F6 Ir1 Li1 (R-3) | r2SCAN | density of states within about 0.4 eV of the Fermi energy 0.423 states/eV per atom | spin polarization near E<sub>F</sub> -99.67 % | max. atomic spin moment m<sub>s</sub> 1.040 μB
Cr1 Ru3(100) slab (Imm2), 8.0 Å film | r2SCAN (remark: doubtful: a missing or small moment may come from starting with too little spin, or none) | film thickness t from the outermost nuclear positions 6.608 Å | minimum atomic pair distance r<sub>min</sub> 2.261 Å
A15 V3Pt (Pm-3n) | PBEsol+DMFT | largest local d moment surviving at long times in the paramagnet 0.292 μB | maximum short-time (τ = 0) d-shell moment 1.907 μB
S1 Se1 W1 (Pnnm) | HSE06+D3(BJ) | calculated max. energy gap near E<sub>F</sub> 1.486 eV | calculated energy separation between the highest filled and lowest empty states 1.486 eV; vs experimental value: S1 Se1 W1 (P3m1): optical gap 1.89 eV (film, 1 layer, 4 K, reflectance contrast and photoluminescence)
Co1 In5 La1 (P4/mmm), neutral In-on-Co antisite defect (InCo), 28-atom cell, from the pure elements | PBEsol | E<sub>f</sub> 1.0 eV
Bi1 La2 O2 (I4/mmm), C at the O position (CO), 1 in 10 | AM05 | density of states within about 0.4 eV of the Fermi energy 0.321 states/eV per atom
Ba1 Pt3 (R-3m), La at the Ba position (LaBa), 1 in 8 | r2SCAN | density of states within about 0.4 eV of the Fermi energy 0.460 states/eV per atom
fluorite-type HgF<sub>2</sub>(110) slab, 9.8 Å film | HSE06 | EA 5.5 eV
Nb2Tl5S4Cl9 (Immm), Sn substituting for Tl (6-fold site), 1 in 10 | r2SCAN | lattice parameter a 7.112 Å | cell length b 9.109 Å | c-axis length 16.13 Å | ⟨d⟩ from the doped site to its 6 NNs 2.885 Å | volumetric strain based on volume per atom -2.175 %
CoB2O4 (C2/c) | HISS (remark: not the ground state) | calculated energy separation between the highest filled and lowest empty states 4.797 eV | max. atomic spin moment m<sub>s</sub> 2.718 μB
Ca2 Ga1 Ir2 Si1 (P4mm), neutral H interstitial defect (H<sub>i</sub>), 24-atom cell | HSE06 | density of states within about 0.4 eV of the Fermi energy 0.274 states/eV per atom
Ag2CuSnSe4 (I-4), (100) surface, 14.7 Å film | HSE06 | calculated E<sub>g</sub> 0.0 eV
Ca1 Ge2 La1 Pd4 (P-6m2), Sn at the Ge position (SnGe), 1 in 8 | r2SCAN+SOC (remark: doubtful: it includes the strain energy of another functional's geometry) | ΔE<sub>sub</sub> 0.0 eV
Cs1 Fe1 O8 S2 (P-3), neutral O vacancy (VO) (2-fold site), 36-atom cell, from the pure elements | optPBE-vdW (remark: not the ground state; doubtful: it includes the strain energy of another functional's geometry) | E<sub>f</sub> 2.6 eV
Y3Se2 (R-3m), (11-20) surface, 7.8 Å film | optPBE-vdW (remark: doubtful: it includes the strain energy of another functional's geometry) | surface formation energy 1.0 J m⁻²
Au1 Cd1 In1 (F-43m) | r2SCAN | lattice parameter a 6.529 Å | volumetric mass density 10.12 g/cm3 | average nearest-neighbor distance ⟨d<sub>NN</sub>⟩ 2.827 Å | average distance from In to its 4 nearest neighbors 2.827 Å